Simulation summary

| crystal | space group | system | method | remark | result | measured |
|---|---|---|---|---|---|---|
| orthorhombic perovskite LaInO3 | - | uniaxially strained by -0.75% along [100] | DFT (PBEsol) | without LO-TO splitting | top zone-centre optical mode 594 1/cm | - |
| VMoWS4 | Cm, no. 8 | - | r2SCAN meta-GGA | not the ground state | ρ 6.594 g/cm³; average nearest-neighbor distance 2.414 angstrom; lattice parameter a 13.01 angstrom; unit-cell edge length b 3.259 angstrom; lattice parameter c 5.957 angstrom; conventional unit-cell parameter β 113.7 degrees | - |
| SrScAlTeSe3 | Aem2, no. 39 | - | r2SCAN meta-GGA | - | total (electronic + ionic) dielectric constant 11.5 | - |
| Pb2CdO2I2 | C2/m, no. 12 | - | rVV10 | - | heat of formation -1.18 eV atom⁻¹ | - |
| CsSrCO3F | P-6m2 | - | vdW-DF-cx | doubtful | orientationally averaged effective hole mass (harmonic average) 2.117 mₑ | - |
| antiperovskite Ca3NBi | Pm-3m | - | DFT-LDA | - | V/N 22.0 Å³ per atom | volume 23.36 Å³/atom (diffraction) |
| Pd3Au | I4/mmm, no. 139 | -1.5% isotropic strain within the (100) plane | EAM (force field) | - | strain energy 2.840 meV per atom; half-trace of the in-plane stress tensor (compression negative) -2.088 GPa | - |
| Au3SnBi2 | Fmmm | - | r2SCAN+SOC | - | V/N 24.7 Å³ per atom | - |
| Ca2CdIBr5 | Cm, no. 8 | uniaxially strained by -1.2% along [010] | rVV10 | without LO-TO splitting | top zone-centre optical mode 230 1/cm | - |
| HfTaNb2Ge2 | I4mm, no. 107 | - | HSE06 hybrid DFT | - | K0 178 GPa | - |
| ordered Cd0.75Zn0.25Se | R3m, no. 160 | - | r2SCAN meta-GGA | - | lowest Γ-point phonon frequency excluding acoustic modes (imaginary reported as negative) 28.18 1/cm; direction-averaged lattice contribution to the thermal conductivity at room temperature 4.465 W m-1 K-1; κL perpendicular to c at room temperature 4.571 W m-1 K-1; isotopically pure lattice thermal conductivity κ_pure at room temperature, averaged over x, y and z 4.548 W m-1 K-1 | - |
| ScAuGe | F-43m, no. 216 | uniaxially strained by +0.8% along [111] | r2SCANh | - | calculated lowest direct bandgap 1.294 eV | - |